formula & symmetry & case & method & remark & result & measured \\
\hline
ScRuPdIn & F$\bar{4}$3m, No. 216 & - & DFT (r2SCAN) & - & ε′(633 nm) 1.6; imaginary part of the relative permittivity at 633 nm 14 & - \\
Mg$_{3}$Cr$_{3}$O$_{8}$ & R$\bar{3}$m, No. 166 & - & r²SCAN+U & - & closest Cr–O contact distance 1.96 Å; closest Mg–O contact distance 1.96 Å & - \\
CuInGeSe$_{4}$ & I$\bar{4}$, No. 82 & - & r²SCAN+rVV10 & - & centroid of the occupied Ge 4s PDOS (E$_{VBM}$ = 0) -9.75 eV; Ge 4p PDOS per atom integrated over occupied states 2.2; Se 4p PDOS per atom integrated over occupied states 4.5; centroid of the occupied Se 4p PDOS (E$_{VBM}$ = 0) -3.04 eV & - \\
NiGaTe$_{2}$ & I$\bar{4}$2d, No. 122 & - & r²SCAN+rVV10 & - & Ni 3d PDOS per atom integrated over occupied states 8.9; mean energy of the filled nickel 3d states measured from the Fermi level -1.58 eV; Ga 4s PDOS per atom integrated over occupied states 1.3; mean energy of the filled gallium 4s states measured from the Fermi level -7.03 eV; Ga 4p PDOS per atom integrated over occupied states 1.9; Te 5s PDOS per atom integrated over occupied states 1.7 & - \\
FeRhGa2 & P4/mmm & - & DFT (r2SCAN) & - & maximum spin moment within an atomic sphere 2.37 Bohr magnetons & - \\
BaSrCuSi3 & Fmmm & - & DFT (r2SCAN) & - & C11 151 GPa; C12 27.6 GPa; C13 30.2 GPa; C22 110 GPa; C23 23.5 GPa; C33 149 GPa & - \\
V(SO$_{4}$)F & P$\bar{1}$, No. 2 & - & r²SCAN+U & - & C11 106 GPa; C12 25.4 GPa; C13 27.6 GPa; C22 133 GPa; C23 39.3 GPa; C33 134 GPa & - \\
CoSn$_{3}$(PO$_{4}$)$_{4}$ & Pm, No. 6 & Sn-119 Moessbauer spectrometry & DFT (r2SCAN) & - & average Mössbauer isomer shift (IS) referenced to CaSnO$_{3}$ or SnO$_{2}$ 1.51 mm/s & - \\
Hg$_{2}$Sb$_{3}$Br & C2/c, No. 15 & - & r²SCAN+rVV10 & - & E_above_hull 2 meV per atom; atomisation energy per atom 2.06 eV per atom; density 7.48 g/cm3; ΔH$_{f}$ (incl. SOC) -0.175 eV per atom & - \\
PbInBr3 & P21/m & - & hybrid DFT (HSE06) & - & computed energy gap 2.71 eV & - \\
SbI$_{5}$F$_{6}$ & P$\bar{1}$, No. 2 & - & r²SCAN+rVV10 & - & V/N 25.7 Å^3/atom & volume = 27.74 Å³/atom (diffraction) \\
Y$_{2}$BiOsO$_{8}$ & Cmmm, No. 65 & - & DFT (r2SCAN) & - & computed energy gap 0.00 eV & - \\
Lu$_{6}$FeSb$_{2}$ & P$\bar{6}$2m, No. 189 & - & DFT (r2SCAN) & metallic, and in good metals electrons carry most of the heat & B/G 1.58; longitudinal sound velocity 3.58 km s⁻¹; transverse sound velocity 2.10 km s⁻¹; mean sound speed 2.33 km s⁻¹; Θ$_{D}$ 237 K; minimum lattice contribution to the thermal conductivity 0.51 W/m·K & - \\
K2HfCl6 & P21/c & - & r²SCAN+rVV10 & - & modulus of the hafnium nuclear quadrupole coupling e²Qq/h 128 MHz; highest NQR transition frequency for Hf 26.7 MHz & - \\
Mn$_{6}$CoRu & Cmmm, No. 65 & - & DFT (r2SCAN) & - & average Bader volume per Mn atom 12.5 Å3; average Bader volume per Co atom 14.2 Å3; average Bader volume per Ru atom 18.6 Å3 & - \\
RbHgTe & Imm2, No. 44 & - & r²SCAN+rVV10 & - & ε′(633 nm) 6.1; imaginary part of the relative permittivity at 633 nm 5.5 & - \\
Ca4Mn3O10 & Pbca & - & r²SCAN+U & - & Mn 3d PDOS per atom integrated over occupied states 4.8; centroid of the occupied Mn 3d PDOS (E$_{VBM}$ = 0) -3.84 eV; O 2p PDOS per atom integrated over occupied states 5.1; centroid of the occupied O 2p PDOS (E$_{VBM}$ = 0) -2.14 eV & - \\
HfNiB4 & Pbam & - & DFT (r2SCAN) & - & principal component of the electric field gradient at the hafnium site -3.59 ×10²¹ V/m²; η$_{Q}$(Hf) 0.99; modulus of the hafnium nuclear quadrupole coupling e²Qq/h 293 MHz; highest NQR transition frequency for Hf 56.1 MHz; principal component of the electric field gradient at the nickel site 3.05 ×10²¹ V/m²; η$_{Q}$(Ni) 0.38 & - \\
RbCeAuS$_{3}$ & Cmcm, No. 63 & - & r²SCAN+rVV10 & - & VB1–VB2 splitting 0.02 eV & - \\
AgCu$_{2}$SbS$_{4}$ & I$\bar{4}$2m, No. 121 & - & hybrid DFT (HSE06) & - & computed energy gap 0.71 eV & - \\
C$_{4}$H$_{6}$N$_{6}$O$_{3}$ & C2/c, No. 15 & - & r²SCAN+rVV10 & - & E_above_hull 453 meV per atom; atomisation energy per atom 4.42 eV per atom; density 1.77 g/cm3 & - \\
Ca$_{2}$Sn$_{3}$ & Cmce, No. 64 & - & DFT (r2SCAN) & - & ε$_{2}$ at 0.5 eV excluding the intraband (Drude) term 48; ε$_{2}$ at 0.75 eV excluding the intraband (Drude) term 32; ε$_{2}$ at 1 eV excluding the intraband (Drude) term 23; ε$_{2}$ at 1.25 eV excluding the intraband (Drude) term 17; ε$_{2}$ at 1.5 eV excluding the intraband (Drude) term 17; ε$_{2}$ at 2 eV excluding the intraband (Drude) term 15 & - \\
C$_{14}$H$_{18}$N$_{4}$O$_{2}$S$_{2}$Si & C2, No. 5 & - & hybrid DFT (HSE06) & - & computed minimum direct energy gap 3.52 eV; computed E$_{g}$ (with SOC) 3.50 eV & - \\
Ca$_{3}$AuGa$_{3}$Ge$_{2}$ & P$\bar{6}$2m, No. 189 & - & DFT (r2SCAN) & - & modulus of the gallium nuclear quadrupole coupling e²Qq/h 19.0 MHz; highest NQR transition frequency for Ga 9.54 MHz; principal component of the electric field gradient at the germanium site -15.8 ×10²¹ V/m²; η$_{Q}$(Ge) 0.00; modulus of the germanium nuclear quadrupole coupling e²Qq/h 74.7 MHz; highest NQR transition frequency for Ge 12.4 MHz & - \\